Computed values

SNF3 [Pnma], at 4 GPa
functional: v2-sregTM
effective mass of electrons: 0.71 m_0

BaGdO6I [P312]
functional: r²SCAN
enthalpy of formation: -2.12 eV/atom

elemental phosphorus (P) [Pa-3], at 6 GPa
functional: r2SCAN+D3(BJ)
calculated band gap: 0.00 eV
measured: P (black phosphorus (orthorhombic), Cmce) at ambient pressure: band gap = 0.33 eV (4.4 K, scanning tunneling spectroscopy)

ZrSn2Te6 (zirconium tin telluride) [P-3m1]
functional: r2SCAN+D3(BJ)
atomic volume: 32.2 Å³/atom

intermetallic Pt2Ni2AgRu3 [I4mm], on the lattice of Pt2Ni2CuRu3
functional: r²SCAN
average distance from each atom to its closest neighbor: 2.583 Å
average Ag-site bond length (12 nearest neighbors): 2.638 Å

Sr2PtCoSi2 [P-4m2], -1.6% biaxial strain in the (001) plane
functional: r²SCAN
atomic volume: 23.6 Å³/atom

intermetallic ZrMn6GaPb5 [P-6m2]
functional: HSE
remark: not the ground state
net magnetic moment μ: 1.80 Bohr magnetons per atom

C10H2I2O2S2 [P21/c], at 1.5 GPa
functional: r2SCAN+D3(BJ)
largest O–ligand distance in the first coordination shell: 1.227 Å
relative volume change: -9.276 %

Pb3CdSnTe5 (lead cadmium tin telluride) [R3m], +1.6% biaxial strain in the (0001) plane
functional: r²SCAN
lattice strain Δd/d0 of the (0001) planes: -1.651 %

NbSn2S3Se3 [R3], at 2 GPa
functional: HSE
remark: doubtful: the average over energy may be far from the value at the Fermi level itself, and can even change the other way
density of electronic states g(E) within roughly 0.2 eV on either side of the Fermi level: 0.175 states/eV per atom

intermetallic Hg2RhAl3 [R-3m], at 10 GPa
functional: r²SCAN
a-axis lattice constant: 5.405 Å
unit-cell edge length c: 11.45 Å
D_calc: 10.06 g cm⁻³
average distance from each atom to its closest neighbor: 2.587 Å
average Hg-site bond length (16 nearest neighbors): 3.064 Å

MnFePtNi5 [P4/mmm]
functional: r²SCAN
net magnetic moment μ: 1.34 Bohr magnetons per atom